B3PW91 run on zinc telluride [P42/mnm, no. 136] finished: computed band gap Eg = 2.6 eV [lab value: ZnTe (F-43m): band gap = 2.26 eV (298 K)]
PBEsol run on Ge3Se5O [P1] finished: computed band gap Eg = 0.9 eV
PBEsol run on CMoNTi [R-3m, no. 166], at the lattice parameters of TiNbCN finished: computed band gap Eg = 0.0 eV
HSE06 run on Al2GaZn9 [P-1, no. 2] finished: computed band gap Eg = 0.0 eV
LDA run on baddeleyite-type NOTa finished: computed band gap Eg = 1.8 eV [lab value: band gap = 2.4 eV (powder, metal-loaded photocatalyst)]
DD-r2SCANH run on chalcopyrite silver gallium disulfide, uniaxially strained by -1.5% along [001] finished: computed band gap Eg = 2.7 eV [lab value: unstrained AgGaS2 (I-42d): band gap = 2.62 eV (298 K)]
HSEsol run on Cu4Zn5 [I4/mmm, no. 139] finished: computed band gap Eg = 0.0 eV
r2SCAN run on LaAgZnAl2 [Imm2] finished: computed band gap Eg = 0.0 eV
HSE06 run on Ba2Mn2O8Sr [R-3m, no. 166], biaxially strained by +1.5% in the (0001) plane, cell otherwise fixed finished: computed band gap Eg = 3.4 eV
evGW@r2SCAN run on ordered In0.2Ga0.8N [I-4m2, no. 119] finished: computed band gap Eg = 2.3 eV [lab value: In0.2Ga0.8N (alloy, P63mc): band gap = 2.58 eV (film, 51 nm, band-edge photoluminescence peak)]
TM run on AgLuMgPd [F-43m, no. 216] finished: computed band gap Eg = 0.0 eV
HSE06 run on SrPdAl3 [I4mm], +2.25% shear strain between [001] and [110] finished: computed band gap Eg = 0.0 eV
HISS run on NiAs-type PtSn [P63/mmc, no. 194] finished: computed band gap Eg = 0.0 eV [lab value: band gap = 0 eV (B8_1, a metal, no gap)]
PBEsol+DMFT run on ordered FeRh3Al1.5Ga0.5 [I4mm, no. 107] finished: computed band gap Eg = 0.0 eV
HSE06 run on Al3PtSi2Zr3 [P-62m, no. 189] finished: computed band gap Eg = 0.0 eV
HSE06 run on ordered Ba0.5Sr0.5F [R-3m, no. 166], at the lattice parameters of BaCaF2 finished: computed band gap Eg = 0.0 eV
r2SCAN run on Cs2Rb2AuIBr2 [Cmmm] finished: computed band gap Eg = 3.7 eV
WC run on Cu4InSr [F-43m, no. 216], at the lattice parameters of CaCu4In finished: computed band gap Eg = 0.0 eV
MS-PBEl run on trilithium nitride [Pm-3m, no. 221], uniaxially strained by +3% along [001] finished: computed band gap Eg = 0.9 eV [lab value: unstrained Li3N (P6/mmm): band gap = 2.2 eV (300 K)]
WC run on TaNb3B2C2 [Cm] finished: computed band gap Eg = 0.0 eV
HSE06 run on Ge7STe6 [R-3m, no. 166], at the lattice parameters of Sn7STe6 finished: computed band gap Eg = 1.1 eV
HSE06 run on CdO5SiSn [C2/c, no. 15] finished: computed band gap Eg = 4.2 eV
PBEsol run on NbNi2 [Immm, no. 71], (001) plane strained biaxially by +1.2% finished: computed band gap Eg = 0.0 eV
rVV10 run on C2N2NbV3 [Pmm2, no. 25] finished: computed band gap Eg = 0.0 eV